Calculated properties

## ordered CdTe₀.₇₅Se₀.₂₅ (P4̄3m)
bond-order (force field) results
cell volume per atom: 32.3 A^3/atom

## Sr2RuCoSi2 (P-4m2)
PET-OMat-S (machine-learned potential) results
cell volume per atom: 24.4 A^3/atom

## Pd-Au-Zn compound Pd₂AuZn (Fm3̄m)
PET-OMat-S (machine-learned potential) results
cell volume per atom: 15.7 A^3/atom

## Ag-Pd-Al compound Ag₅PdAl₉ (R3)
PBEsol results
cell volume per atom: 17.1 A^3/atom

## tantalum molybdenum silicide Ta₃Mo₃Si₈ (Amm2)
r2SCAN results
cell volume per atom: 14.4 A^3/atom

## TiFeP (P-62m)
PBEsol results
cell volume per atom: 11.9 A^3/atom

## vanadium sulfide VS (P6̄m2)
MACE-MPA-0 (machine-learned potential) results
cell volume per atom: 13.0 A^3/atom
measured: VS (P63/mmc): volume 14.21 Å³/atom (diffraction)

## ZrCoC (P-62m)
r²SCAN+rVV10 results
cell volume per atom: 11.3 A^3/atom

## MgZnSn2P4O16 (C2/m)
MACE-MPA-0 (machine-learned potential) results
cell volume per atom: 12.2 A^3/atom

## TiNbRu2 (P4/mmm)
r2SCAN results
cell volume per atom: 15.1 A^3/atom

## La₂Y₂SnGeO (Cmcm)
r2SCAN results
cell volume per atom: 25.7 A^3/atom

## Rh-Sn compound Rh₃Sn₄ (R3̄m)
r2SCAN results
cell volume per atom: 20.1 A^3/atom

## Hf-Ta-Nb compound HfTaNb (Cm)
PET-OMat-S (machine-learned potential) results
cell volume per atom: 19.5 A^3/atom

## lithium gallium selenide LiGaSe₂ (P4̄m2)
PET-MAD-S 1.6 (machine-learned potential) results
cell volume per atom: 23.1 A^3/atom
measured: LiGaSe2 (Pna21): volume 22.98 Å³/atom (diffraction)

## lead niobium fluoride PbNbF₆ (Fm3̄m)
r2SCAN results
cell volume per atom: 21.8 A^3/atom

## Fe-Co-Sn compound FeCoSn₂ (P4/mmm)
SevenNet-0 (machine-learned potential) results
cell volume per atom: 15.4 A^3/atom

## Pt2NiTe6 (P-31m)
PBEsol results
cell volume per atom: 23.6 A^3/atom

## P2S3 (Pmn21)
r²SCAN+D3(BJ) results
cell volume per atom: 24.7 A^3/atom

## stannite-type Cu₂HgSnSe₄
PBEsol results
cell volume per atom: 24.3 A^3/atom
measured: volume 24.25 Å³/atom (diffraction)

## Cd₂Sn₂AsP₃ (Fmm2)
r2SCAN results
cell volume per atom: 26.1 A^3/atom

## titanium niobium nitride Ti₂Nb₃N₅ (I4/mmm)
PBEsol results
cell volume per atom: 10.1 A^3/atom

## Ti-Au-Zn compound Ti₄AuZn (P4/mmm)
PET-OMat-S (machine-learned potential) results
cell volume per atom: 16.7 A^3/atom

## niobium titanium carbide NbTi₂C₃ (P3̄m1)
r²SCAN+SOC results
cell volume per atom: 10.5 A^3/atom

## Ti3Pt2NiAl3 (P-62m)
BLYP results
cell volume per atom: 16.0 A^3/atom

## chalcopyrite AgAlSe₂
GAM results
cell volume per atom: 26.7 A^3/atom
measured: volume 23.83 Å³/atom (diffraction)

## La-Rh-Ag-In compound La₃RhAg₂In₃ (P6̄2m)
PBEsol results
cell volume per atom: 24.1 A^3/atom

## Mn-Fe-Au-Pd compound MnFeAu₄Pd₃ (Cm)
PBEsol results
cell volume per atom: 15.3 A^3/atom

## ordered Bi₂Te₁.₅S₁.₅ (Pmn2₁)
rev-vdW-DF2 results
cell volume per atom: 31.2 A^3/atom

## Sc3Hf (Pmmn)
LDA results
cell volume per atom: 21.7 A^3/atom

## Mg-Pt-Zn compound MgPtZn (F4̄3m)
HISS results
cell volume per atom: 18.7 A^3/atom

## InGaS2 (C2/c)
r²SCAN+SOC results
cell volume per atom: 24.9 A^3/atom

## Ca-Cu-Al compound CaCu₂Al (P6₃/mmc)
PBEsol results
cell volume per atom: 18.7 A^3/atom